According to PET-OMat-S (machine-learned potential), hexagonal Gd2O3 (P-3m1) (-1% biaxial strain in the (0001) plane) has a V/N of 14.3 Å³/atom. As measured, unstrained Gd2O3 (Ia-3) has a volume of 15.80 Å³/atom (293 K, diffraction). According to SevenNet-l3i5 (machine-learned potential), rutile SnO2 (P42/mnm) (-1.5% uniaxial strain parallel to [100]) has an energy difference ΔE with respect to the unstrained lattice of 0.969 meV atom⁻¹ and a uniaxial stress (+ tensile, − compressive) of -1.626 GPa. At the PBEsol level, NbAl2 (I4/mmm) (9 GPa) shows a V/N of 15.2 Å³/atom. At the PBE+D3(BJ) level, ZrSSe (P3m1) shows an E_form of -1.50 eV per atom. At the PET-OMat-S (machine-learned potential) level, AgCuS2 (P21/c) (biaxially strained by -0.75% in the (001) plane) (remark: doubtful: it relaxed to a cell whose proportions differ from the given one's by over 8%) shows an energy difference ΔE with respect to the unstrained lattice of 0.505 meV atom⁻¹ and a mean in-plane stress σ∥ (positive = tensile) of -0.578 GPa. According to PBE, Nb6PtAu (Pm-3) (-0.8% biaxial strain in the (001) plane) has a DOS within ~0.2 eV of EF of 1.214 states/eV per atom, an energy difference ΔE with respect to the unstrained lattice of 3.375 meV atom⁻¹ and a mean in-plane stress σ∥ (positive = tensile) of -3.468 GPa. At the PBEsol level, matlockite PbFCl (2 GPa) shows a relative change in volume ΔV/V0 of -3.104 %. At the PBE level, ZrSe2 (P21/c) shows a calculated smallest valence-to-conduction band gap at the same k-point of 0.576 eV. Experimentally, ZrSe2 (P-3m1) has a smallest direct gap of 1.61 eV. According to PET-MAD-S 1.6 (machine-learned potential), rock-salt HgTe has a Hill shear modulus of 18.88 GPa, a Young's modulus (Voigt–Reuss–Hill average) of 50.51 GPa, an energy relative to wurtzite of 148.6 meV atom⁻¹, a Poisson's ratio νH in the Hill approximation of 0.338, a vL (polycrystal) of 2.837 km s⁻¹ and a vt (polycrystal) of 1.403 km s⁻¹. In experiments on HgTe (F-43m), the shear modulus is 14.6 GPa (290 K, Hill average from single-crystal stiffnesses), the Young's modulus is 39.4 GPa (290 K, Hill average from single-crystal stiffnesses), the Poisson's ratio is 0.35 (290 K, Hill average from single-crystal stiffnesses) and the longitudinal speed of sound is 2.76 km/s (298 K). At the rev-vdW-DF2 level, CdGe2I6 (P-3m1) shows an a of 4.244 Å, a c of 20.72 Å, a theoretical density of 5.236 g/cm³, an avg. NN distance rNN of 3.016 Å, a minimum first-shell coordination distance d_min of Cd of 3.008 Å and a distance from cadmium to the furthest atom in its first coordination sphere of 3.008 Å. At the PBEsol level, fluorite-type CoSi2 (Fm-3m) shows an E_form of -0.58 eV per atom. In experiments on CoSi2 (Fm-3m), the formation enthalpy is -103 kJ/mol, or -0.357 eV/atom. At the PET-OMAD-S (machine-learned potential) level, AgO (P42/mmc) (remark: without LO-TO splitting) shows a maximum zone-center phonon frequency (no LO-TO splitting) of 483 1/cm. According to CHGNet 0.3.0 (machine-learned potential), MgHgW2O8 (P2) has a V/N of 12.8 Å³/atom. According to PBE+D3(BJ), HgZnSbI (P3m1) has a wavenumber of the lowest-lying optical phonon at the Brillouin zone centre (negative if imaginary) of 12.51 1/cm. According to PBE+D3, K2SnCl6 (P21/c) has a calculated E_gap of 2.78 eV. At the r2SCAN level, InBiNi2O6 (R3) (remark: doubtful: a missing or small moment may come from starting with too little spin, or none) shows a DOS within ~0.2 eV of EF of 0.442 states/eV per atom. According to PET-OMat-S (machine-learned potential), In2AlAs2Sb (Imm2) (-1.2% biaxial strain in the (010) plane) has a V/N of 29.2 Å³/atom. According to PBE+D3(BJ), BaCdAlSi2 (P3m1) has a DOS within ~0.2 eV of EF of 0.466 states/eV per atom. At the PBEsol level, ferroelectric orthorhombic HfO2 (biaxially strained by +2.4% in the (001) plane) shows a V/N of 11.3 Å³/atom. When unstrained HfO2 (P21/c) is measured, the volume is 11.53 Å³/atom (diffraction). At the PBEsol level, LuIn2Si (P4/mmm) shows an E_form of -0.31 eV per atom. According to PBE, beta-Sn (biaxially strained by -1% in the (001) plane) (remark: doubtful) has an energy difference ΔE with respect to the unstrained lattice of 1.801 meV atom⁻¹. According to BLYP, ordered Mg0.5Zn0.5Al2O4 (F-43m) has a calculated E_gap of 4.81 eV. According to HSE06, rhombohedral BiFeO3 (2.5 GPa) has a calculated E_gap of 3.34 eV. At the RPBE level, ScAsSe2Te2 (P-6m2) (remark: doubtful) shows a DOS within ~0.2 eV of EF of 0.685 states/eV per atom.